Calculated properties

formula; space group; system; theory; remark; result; observed
Zr5TiN6; #47; -3% equibiaxial strain in (001); DFT-r2SCAN; -; "density of states N(E) averaged over approximately E_F ± 0.4 eV 0.329 states/eV per atom; strain energy 38.04 meV/atom; mean in-plane normal stress in the tension-positive convention -18.13 GPa"; -
rock-salt SnSe; Fm-3m; -; DFT-PBEsol; -; volume 26.3 Å3/atom; volume = 27.27 Å³/atom (diffraction)
zinc blende ZnS; -; uniaxial strain ∥ [111]: +2%; HSE06@PBE; -; calculated bandgap 3.28 eV; unstrained ZnS (sphalerite, F-43m): band gap = 3.7 eV (0 K)
InGaO3 II; -; at p = 3 GPa; HSE06@PBE; -; calculated minimum vertical band gap 3.516 eV; InGaO3 (β-Ga2O3 type, C2/m) at ambient pressure: band gap = 3.3 eV (approximate)
Cd4Hg2SeSTe4; #5; -; DFT-HSE06; -; calculated bandgap 0.84 eV; -
orthorhombic perovskite SrHfO3; #62; -; DFT-PBE; -; calculated bandgap 4.29 eV; SrHfO3 (Pnma): band gap = 6.1 eV (film, spectroscopic ellipsometry)
Pt2Ni2GeSi; Cm; -; SevenNet-l3i5 (machine-learned potential); "doubtful: it relaxed to a cell whose proportions differ from the given one's by over 8%; without LO-TO splitting"; highest optical phonon frequency at Γ 347 1/cm; -
NaAs; #19; at p = 4 GPa; DFT (LDA); doubtful: the cell may not be fully relaxed; calculated minimum vertical band gap 0.598 eV; -
CdZnSSe; P3m1; -1.6% uniaxial strain along [0001]; Stillinger-Weber (force field); -; "strain energy 1.972 meV/atom; uniaxial stress (tension positive) -1.710 GPa"; -
Mn2CuAl; #47; -; DFT-PBEsol; -; net spin moment 1.36 μB per atom; -
CuAl3; #12; uniaxial strain ∥ [100]: -1.2%; EAM (force field); without LO-TO splitting; highest optical phonon frequency at Γ 427 1/cm; -
InAlAsSb; #160; at the lattice parameters of GaAlAsSb; DFT-PBEsol; -; "mean NN distance 2.518 Å; average nearest-neighbor distance at the 4-coordinate In site 2.635 Å"; -
ZrTi3N4; #166; -; SCAN; -; calculated bandgap 0.00 eV; -
2H-SnS2; #164; +1.5% shear deformation between [11-20] and [1-100]; DFT (LDA); -; "strain energy 0.780 meV/atom; tangential stress 0.778 GPa"; -
WMo3Te8; #44; -; rev-vdW-DF2; -; "lattice constant a 3.535 Å; lattice constant b 28.14 Å; length of lattice vector c 6.123 Å; D_calc 8.139 g cm⁻³; mean NN distance 2.732 Å; shortest W nearest-neighbour distance 2.733 Å"; -
dhcp Cu; -; uniaxial strain ∥ [11-20]: +1.5%; DFT (LDA); -; mean lateral strain ε_lat -0.536 %; -
HfZrSi2O8; #38; -; DFT-PBEsol; -; directional harmonic mean hole mass ⟨1/m_h*⟩⁻¹ 1.465 m_e; -
KYZn6P5; #107; -; SevenNet-0 (machine-learned potential); without LO-TO splitting; highest optical phonon frequency at Γ 307 1/cm; -
AlBN2; #8; -; DFT-PBEsol; -; "lattice constant a 5.648 Å; lattice constant b 2.714 Å; length of lattice vector c 4.829 Å; D_calc 3.039 g cm⁻³; mean NN distance 1.587 Å; conventional unit-cell parameter β 103.7 degrees"; -
LuV; #166; at the lattice parameters of ScV; DFT (LDA); doubtful; "N(E_F) 1.361 states/eV per atom; Fermi-surface average of v_F 3.796 10⁵ m/s"; -
magnesite (MgCO3); R-3c; -; PET-OMat-S (machine-learned potential); -; volume 9.7 Å3/atom; volume = 9.31 Å³/atom (297 K, diffraction)
In5GaAs6; #8; -; MACE-MPA-0 (machine-learned potential); -; "modulus of rigidity (Hill average) 21.59 GPa; aggregate Young's modulus Y (VRH) 57.03 GPa; isotropic Poisson ratio (VRH) 0.321; calculated Vickers hardness (empirical relation) 3.261 GPa; longitudinal sound velocity v_l (polycrystalline) 3.942 km s⁻¹; isotropic aggregate V_S 2.026 km s⁻¹"; -
Ni3AgAl4; Cmmm; -0.75% biaxial strain in the (001) plane; DFT-PBEsol; -; volume 12.6 Å3/atom; -
KRb3Ni2O4; #38; -1.2% equibiaxial strain in (001); SevenNet-l3i5 (machine-learned potential); -; volume 22.5 Å3/atom; -
MgCuP; Pnma; +2% biaxial strain in the (100) plane; DFT-HSE06; -; calculated minimum vertical band gap 1.387 eV; -
Au2TeO3; #28; -; DFT-r2SCAN; doubtful: it includes the strain energy of another functional's geometry; enthalpy of formation -0.39 eV/atom; -
Fe5Co4Pd; P4/m; -2.4% uniaxial strain along [110], other dimensions held; DFT-PBEsol; -; "mean NN distance 2.409 Å; shortest Pd nearest-neighbour distance 2.534 Å; maximum first-shell bond length around palladium 2.815 Å"; -
chalcopyrite MgSiN2; I-42d; -; PET-OMat-S+D3(BJ) (machine-learned potential); -; ΔE relative to Pna21 28.30 meV/atom; -
delta-TaN; #225; -; PET-MAD-S 1.6 (machine-learned potential); -; "modulus of rigidity (Hill average) 59.06 GPa; aggregate Young's modulus Y (VRH) 165.9 GPa; elastic stiffness c11 617.1 GPa; elastic stiffness c12 128.2 GPa; elastic stiffness c44 9.13 GPa; isotropic Poisson ratio (VRH) 0.405"; TaN (hcp): Young's modulus = 575.6 GPa
Bi6Te5Se; #156; uniaxial strain ∥ [1-100]: -2%; DFT (LDA); -; volume 32.1 Å3/atom; -
B4P3N; #215; -; PBE+D3; -; lowest zone-centre optic mode frequency (negative when imaginary) 335.6 1/cm; -
CoCu; #65; at p = 5 GPa; DFT-r2SCAN; -; "density of states N(E) averaged over approximately E_F ± 0.2 eV 0.655 states/eV per atom; Fermi-surface average of v_F 4.422 10⁵ m/s; DOS spin polarization near E_F -58.56 %; maximum site-projected spin moment 1.836 Bohr magnetons"; -